Computed values

Calculations on an isolated sheet of GeS (space group P6<sub>3</sub>mc) (3L) with v2-sregTM (remark: doubtful) yield an EA of 5.93 eV. As measured, GeS (Pnma) has an electron affinity of 4.11 eV (photoemission ionisation energy minus band gap).
With r2SCAN+D3(BJ)-ATM, we obtain for a (010) slab of Sr<sub>2</sub>SiO<sub>4</sub> (space group Fddd) (5.1 Å slab) an EA of 2.04 eV.